PET-OMat-S (machine-learned potential) gives Rh2CoNiAl4 (space group P4/mmm) an enthalpy of formation of -0.82 eV atom⁻¹.
revPBE gives YInSc4AlN7 (space group Imm2) (remark: doubtful: it includes the strain energy of another functional's geometry) an enthalpy of formation of -1.45 eV atom⁻¹.
As measured, LiCaN (Pnma) has a formation enthalpy of -217 kJ/mol (powder, high-temperature oxide melt drop solution calorimetry). MACE-MPA-0 (machine-learned potential) gives LiCaN (space group Pnma, No. 62) an enthalpy of formation of -0.69 eV atom⁻¹.
PBE predicts that W$_2$MoGe$_6$ (space group C222, No. 21) has an enthalpy of formation of 0.07 eV atom⁻¹.
PBEsol predicts that Al$_3$BN$_4$ (space group P$\bar{4}$3m, No. 215) has an enthalpy of formation of -1.25 eV atom⁻¹.
LDA predicts that a 2D form of HfSnS$_2$Se$_2$ (space group Pm, No. 6) (1-layer-thick film) (remark: doubtful: it includes the strain energy of another functional's geometry) has an enthalpy of formation of -0.86 eV atom⁻¹.
LDA gives SrPtAs (space group P6$_3$/mmc, No. 194) (remark: doubtful: it includes the strain energy of another functional's geometry) an enthalpy of formation of -1.01 eV atom⁻¹.
r²SCAN predicts that TaNbW$_{12}$ (space group Cmmm, No. 65) (remark: doubtful: it includes the strain energy of another functional's geometry) has an enthalpy of formation of -0.03 eV atom⁻¹.